CrCo2CuO4 (C2/m, monoclinic) was studied in PBEsol, where its unit-cell parameter a equals 11.48 Å, its b-axis lattice constant equals 2.848 Å, its lattice constant c equals 4.919 Å, its theoretical density equals 6.207 g/cm^3, its average nearest-neighbour interatomic distance equals 1.882 Å and its ∠(a, c) of the conventional cell equals 98.25 deg.
Within optB88-vdW, Fe3NiP4 (Pm) (-1.5% uniaxial strain along [100]) is found to have a density of states within about 0.2 eV of the Fermi energy of 0.370 states/eV per atom, an E_strain of 2.856 meV atom⁻¹ and a σ (uniaxial, tension positive) of -5.172 GPa.
Hf3ZrO8 (P-43m) was studied in r2SCAN, where its theoretical smallest valence-to-conduction band gap at the same k-point equals 4.931 eV.
Within PBE, HfSi5C4Ge2 (Pmm2) (-0.8% biaxial strain in the (100) plane) is found to have a volume per atom of 14.3 Å³ per atom.
PbLiSi (P6_3/mmc, hexagonal) was studied in AM05 (remark: doubtful), where its density of states within about 0.2 eV of the Fermi energy equals 0.400 states/eV per atom.
barium monosilicide (Cmcm, orthorhombic) (external pressure of 1 GPa) was studied in PBEsol, where its density of states within about 0.2 eV of the Fermi energy equals 0.329 states/eV per atom.
Ba2SbTaO6 (P4/mmm) (at 8 GPa) was studied in PBE, where its theoretical band gap equals 0.00 eV.
NiLi (Pm-3m, cubic) was studied in PBEsol (remark: doubtful), where its average nearest-neighbour interatomic distance equals 2.416 Å and its average Ni-site bond length (8 nearest neighbors) equals 2.416 Å.
CdI2-type platinum(IV) selenide (+1% [0001] uniaxial strain) was studied in LDA, where its density of states within about 0.2 eV of the Fermi energy equals 0.251 states/eV per atom, its mean Fermi velocity ⟨v_F⟩ equals 4.838 10⁵ m/s, its E_strain equals 0.198 meV atom⁻¹ and its σ (uniaxial, tension positive) equals 0.519 GPa.
Tl2CrMnCl6 (P4/mmm) (-3% uniaxial strain along [100]) was studied in SCAN, where its net spin moment equals 0.90 Bohr magnetons per atom.
aluminium diboride (P6/mmm, hexagonal) ((10-10) plane strained biaxially by +2.25%) was studied in PET-OMAD-S (machine-learned potential), where its min. optical phonon freq. at Γ (imag. as negative) equals 243.6 cm-1.
Within GFN1-xTB (tight binding), Ga5AlAs6 (Cm) (-0.5% biaxial strain in the (001) plane) is found to have an E_strain of 0.370 meV atom⁻¹ and an avg. in-plane stress (+ = tension) of -0.509 GPa.
Within HSE06@PBE, tripotassium arsenide (Fm-3m, cubic) is found to have a theoretical smallest valence-to-conduction band gap at the same k-point of 1.349 eV.
AgTi (Pm-3m, cubic) was studied in WC, where its net spin moment equals 0.52 Bohr magnetons per atom.
Within r2SCAN, GaInSc2Se6 (R3, rhombohedral) ((0001) plane strained biaxially by +1%) is found to have a theoretical band gap of 1.28 eV.
Within PBE, ZrCr3N4 (Cmmm) is found to have a net spin moment of 1.02 Bohr magnetons per atom.
Within PBE, ReMoW2Se8 (P3m1, trigonal) (external pressure of 2 GPa) is found to have a net spin moment of 0.00 Bohr magnetons per atom.
SnSi3O8 (C2/m, monoclinic) (Cm atomic arrangement) was studied in rigid-ion Morse (force field), where its energy difference ΔE with respect to the P2/m ordered configuration equals -0.263 meV atom⁻¹.
GdMg3P2As (P6_3/mmc, hexagonal) was studied in PBE+U, where its unit-cell parameter a equals 4.252 Å and its lattice constant c equals 20.93 Å.
Within MACE-MPA-0 (machine-learned potential), SnGa4O8 (C2/m, monoclinic) is found to have a bulk modulus B_0 of 137 GPa.
ScTi3C4 (Cmmm) (-3% biaxial strain in the (010) plane) was studied in LDA, where its density of states within about 0.2 eV of the Fermi energy equals 0.249 states/eV per atom.
Within SevenNet-l3i5 (machine-learned potential), Ni4GeSi3 (Pm, monoclinic) is found to have a bulk modulus B_0 of 173 GPa.
Al3As2Sb (Imm2, orthorhombic) (+2% [010] uniaxial strain) was studied in PBEsol, where its E_strain equals 2.782 meV atom⁻¹ and its σ (uniaxial, tension positive) equals 1.801 GPa.
TaSi3C4 (P3m1) (+1.5% uniaxial strain along [11-20]) was studied in PET-MAD-S 1.6 (machine-learned potential), where its E_strain equals 2.957 meV atom⁻¹ and its σ (uniaxial, tension positive) equals 5.584 GPa.
GaIn2AlAs4 (P-42m, tetragonal) (-0.8% [001] uniaxial strain) was studied in PBEsol, where its theoretical band gap equals 0.27 eV.
Within LDA, SnHfO4 (P-3m1, trigonal) is found to have a volume per atom of 12.9 Å³ per atom.
V2ZrNbSi4 (Pmm2, orthorhombic) (external pressure of 8 GPa) was studied in PBEsol, where its density of states within about 0.2 eV of the Fermi energy equals 0.681 states/eV per atom.
SnAu4Sb (R3, rhombohedral) was studied in r2SCAN, where its ΔE_f equals 0.05 eV atom⁻¹.
Within PBE, NdFeSn (Amm2) is found to have a volume per atom of 22.3 Å³ per atom.
When unstrained Pd3P2S8 (P-3m1) is measured, the volume is 22.54 Å³/atom (diffraction). Within PBE+D3(BJ), palladium thiophosphate (P-3m1, trigonal) ((0001) plane strained biaxially by -1.5%) is found to have a volume per atom of 21.9 Å³ per atom.
Within PBEsol, a two-dimensional crystal of indium(II) sulfide (remark: doubtful) is found to have a hole effective mass (harmonic mean over directions) of 5.115 m0.
A two-dimensional crystal of GeSb2S4 was studied in LDA (remark: doubtful), where its CBM depth below vacuum equals 6.23 eV.